Calculated properties

[MACE-MPA-0 (machine-learned potential)] tetragonal Be2SeS in P-4m2: cell volume per atom = 16.1 A^3/atom
[EAM (force field)] orthorhombic Ni-Cu-Ag compound NiCuAg in Cmcm: cell volume per atom = 13.8 A^3/atom
[DFT-PBEsol] 6H-zinc sulfide in P63mc: cell volume per atom = 19.2 A^3/atom; vs expt.: ZnS (10-layer polytype, P63mc): volume 19.76 Å³/atom (diffraction)
[EAM (force field)] trigonal Ag-Al compound AgAl in P-3m1 (remark: doubtful: it relaxed to a cell whose proportions differ from the given one's by over 8%): cell volume per atom = 17.0 A^3/atom; vs expt.: AgAl (R-3m): volume 17.18 Å³/atom (diffraction)
[DFT-r2SCAN] trigonal magnesium zinc oxide MgZn2O3 in P3m1: cell volume per atom = 11.8 A^3/atom
[PET-OMAD-S (machine-learned potential)] chalcopyrite copper gallium diselenide in I-42d: cell volume per atom = 21.5 A^3/atom; vs expt.: volume 21.76 Å³/atom (293 K, diffraction)
[WC] Mg4In8Sb3As in Cm: cell volume per atom = 25.5 A^3/atom
[PET-OMat-S+D3(BJ) (machine-learned potential)] hexagonal gadolinium oxide: cell volume per atom = 14.1 A^3/atom; vs expt.: Gd2O3 (Ia-3): volume 15.70 Å³/atom (diffraction)
[MACE-MPA-0 (machine-learned potential)] trigonal lutetium scandate in P3m1: cell volume per atom = 12.0 A^3/atom
[DFT-PBEsol] BaSrTi2O6 in Fm-3m: cell volume per atom = 12.3 A^3/atom
[DFT-PBEsol] orthorhombic potassium bismuth hafnium oxide KBiHf2O6 in Amm2: cell volume per atom = 13.9 A^3/atom
[DFT-PBE] cubic rubidium fluoride in Fm-3m: cell volume per atom = 24.0 A^3/atom; vs expt.: volume 22.43 Å³/atom (diffraction)
[DFT-PBEsol] orthorhombic barium chloride in Pnma: cell volume per atom = 28.3 A^3/atom; vs expt.: volume 29.24 Å³/atom (diffraction)
[PET-OMat-S (machine-learned potential)] AlGaP2 in P3m1: cell volume per atom = 20.9 A^3/atom
[DFT-PBEsol] In5GaSb5As in Cm: cell volume per atom = 32.5 A^3/atom
[SevenNet-l3i5 (machine-learned potential)] monoclinic Mg2GeSiO6 in Cc: cell volume per atom = 11.7 A^3/atom
[DFT-PBEsol] Sc2TaNbO8 in P2: cell volume per atom = 11.6 A^3/atom
[SevenNet-0 (machine-learned potential)] anatase titanium dioxide: cell volume per atom = 11.7 A^3/atom; vs expt.: volume 11.35 Å³/atom (298 K, diffraction)
[DFT (LDA)] orthorhombic platinum indium arsenide Pt2InAs in Pmn21: cell volume per atom = 17.5 A^3/atom
[MEAM (force field)] tetragonal Mn-Fe-Co compound MnFe2Co in P4mm (remark: doubtful: it relaxed to a cell whose proportions differ from the given one's by over 8%): cell volume per atom = 11.6 A^3/atom
[PET-MAD-S 1.6+D3(BJ) (machine-learned potential)] BiSb3Se2Te4 in Cm: cell volume per atom = 31.4 A^3/atom
[DFT-PBEsol] tetragonal magnesium mercury cadmium telluride MgHgCd2Te4 in I-4: cell volume per atom = 34.0 A^3/atom
[PET-OMat-S+D3(BJ) (machine-learned potential)] orthorhombic In2PSb in Pmn21: cell volume per atom = 29.9 A^3/atom
[DFT-PBEsol] trigonal magnesium cadmium zinc oxide MgCdZn4O6 in P3: cell volume per atom = 12.5 A^3/atom